According to DFT (PBEsol), SrCaRhH$_6$ (F$\bar{4}$3m, #216) has a magnetic moment per atom of 0.00 μB/atom.
According to r2SCAN+rVV10, ScRuSb (Pnma, #62) has a formation enthalpy of -0.77 eV per atom.
At the linear response in PBEsol level, ZrGeSb (P4/nmm, #129) shows an EPC constant λ of 0.31.
According to DFT (PBEsol), LaRu$_2$Si$_2$ (I4/mmm, #139) has an e-ph-limited resistivity at 300 K, minimised over current direction of 8.78 μΩ cm, an electrical resistivity anisotropy ratio (max/min) of 2.74, a phonon contribution to the electrical resistivity at 77 K (Ziman formula) of 2.20 μΩ cm, a phonon-limited TCR at 300 K of 0.38 % per K, an electron momentum relaxation time at 300 K (Drude model) of 17.3 fs and a PBEsol plasma energy of 4.31 eV.
According to PBEsol, quasi-harmonic to first order, NdGaSb$_2$ (C222$_1$, #20) has a direction-averaged linear CTE at 300 K from PBEsol of 12.3 10⁻⁶/K, a DFT-PBEsol average linear TEC in the range 300–1000 K of 12.6 10⁻⁶/K, an average Grüneisen parameter at 300 K (PBEsol) of 1.54 and a (∂P/∂T)_V at 300 K from PBEsol of 2.41 MPa/K.
At the PBEsol, for the best-conducting or the mean polarisation level, Y$_2$GeSbS$_2$ (P$\bar{4}$m2, #115) (wavelength: 633, thickness: 10) shows an energy of the first plasmon for the polarisation of highest conductivity or averaged over polarisations of 17.10 eV.
According to DFT (PBEsol), FrUTaO$_6$ (P2$_1$/m, #11) has a magnetic moment per atom of 0.00 μB/atom.
At the r2SCAN+rVV10 level, Rb$_3$HfBiS$_2$ (Imm2, #44) shows a volume of 37.2 Å^3/atom.
According to DFT (PBEsol), LuIr$_2$B$_2$ (I4/mmm, #139) (wavelength: 633, thickness: 10) has a CIE 1976 colour parameter b* of -3, a chroma C* of 3, an α$_{sol}$ (flat surface) of 45 %, a light transmittance τ$_v$ of a layer of thickness 10 nm under daylight illumination of 34 %, a width of the photon-energy range with indefinite permittivity of 0.00 eV and a reflectance contrast between polarisations at 633 nm of 10 points.
At the PBEsol, Reuss's bound at 300 K level, GaGe$_2$Sb (R3m, #160) shows a PBEsol-calculated K$_{Reuss}$ at 300 K of 55.3 GPa.
According to DFT (PBEsol), rock-salt HfC (Fm-3m) has a resistivity of a square wire of width 8 nm at 300 K of 37.7 μΩ cm.
According to HSE06 hybrid DFT, SnP2S6 (C2) has a theoretical bandgap energy of 2.55 eV. As measured, SnP2S6 (layered rhombohedral R3) has a band gap of 2.3 eV (single crystal, UV-Vis-NIR transmission).
At the r2SCAN meta-GGA level, NbOI$_2$ (C2, #5) shows an effective hole mass m$_h$* along the direction of largest mass of 26.82 m0, a separation ΔE between the top valence band and the next lower band at the hole band edge of 0.45 eV, a minimum energy separation to the next conduction band for states near the CBM of 0.22 eV, a smallest separation ΔE$_{min}$ to the next band for near-edge hole states of 0.06 eV and a r2SCAN mean in-plane electron effective mass m$_e$* of 0.50 m0.
According to r2SCAN+D4, TiPO3N (Ama2) has a mass per unit volume of 3.64 g/cm³ and a decomposition energy ΔE$_d$ (compound minus competing phases) of 22 meV per atom.
At the r2SCAN meta-GGA level, Li$_2$MgGeO$_4$ (P4$_1$22, #91) shows a high-frequency relative permittivity of 3.28, a lowest Γ-point optical vibrational wavenumber of 149 cm⁻¹, a max. Gamma-point phonon frequency (incl. LO/TO splitting) of 773 cm⁻¹, a lowest polar phonon frequency of 149 cm⁻¹ and a zero-frequency birefringence of 1.55.
According to r2SCAN+rVV10, Ti$_3$O (P$\bar{3}$1c, #163) has a formation enthalpy of -1.56 eV per atom.